According to SevenNet-0 (machine-learned potential), LiAgPdO2 [Imm2] has a mean atomic volume of 13 Å³/atom.
At the r2SCAN level, ordered Al0.5Ga0.5Sb [P3m1, No. 156] (superlattice, 4/4 stacking) shows a mean atomic volume of 29 Å³/atom.
At the PBEsol level, Cd3SSe2 [Imm2, No. 44] shows a mean atomic volume of 27 Å³/atom.
At the PBE+D3 level, ordered Al0.5Ga0.5N [P3m1, No. 156] (superlattice, 1/1 stacking) shows a mean atomic volume of 11 Å³/atom.
According to MACE-MPA-0 (machine-learned potential), Hf3Ta3Ti2 [Pmma, No. 51] (superlattice, 2/2 stacking) has a mean atomic volume of 20 Å³/atom.
According to r2SCAN, wurtzite gallium antimonide [P63mc, No. 186] has a mean atomic volume of 29 Å³/atom.
At the r2SCAN level, Ni2SnBi [P-6m2, No. 187] (superlattice, 3/3 stacking) shows a mean atomic volume of 18 Å³/atom.
At the PBEsol level, InAl2N3 [Imm2] shows a mean atomic volume of 12 Å³/atom.
At the PET-OMat-S (machine-learned potential) level, PbGeSn2S2Se2 [P4/mmm, No. 123] (superlattice, 3/3 stacking) shows a mean atomic volume of 26 Å³/atom.
At the PET-OMat-S (machine-learned potential) level, CuAu-ordered Ga2PAs [P-4m2] shows a mean atomic volume of 22 Å³/atom.
At the PET-OMat-S (machine-learned potential) level, VNbN2 [P-6m2] shows a mean atomic volume of 10 Å³/atom.
According to PET-OMAD-S (machine-learned potential), TiNbTa2Si8 [C222] (1 + 1 superlattice) has a mean atomic volume of 14 Å³/atom.
At the MACE-MPA-0 (machine-learned potential) level, cubic Laves phase ZrFe2 shows a mean atomic volume of 15 Å³/atom. Experimentally, it has a volume of 14.83 Å³/atom (diffraction).
According to PBEsol, ordered In0.25Al0.75As0.5P0.5 [Amm2, No. 38] (superlattice, 3/3 stacking) has a mean atomic volume of 23 Å³/atom.
According to PBEsol, ordered CsI0.5Br0.5 [Pmmm, No. 47] (superlattice, 3/3 stacking) has a mean atomic volume of 42 Å³/atom.
According to PET-OMat-S (machine-learned potential), MgVP2 [P63/mmc, No. 194] has a mean atomic volume of 16 Å³/atom.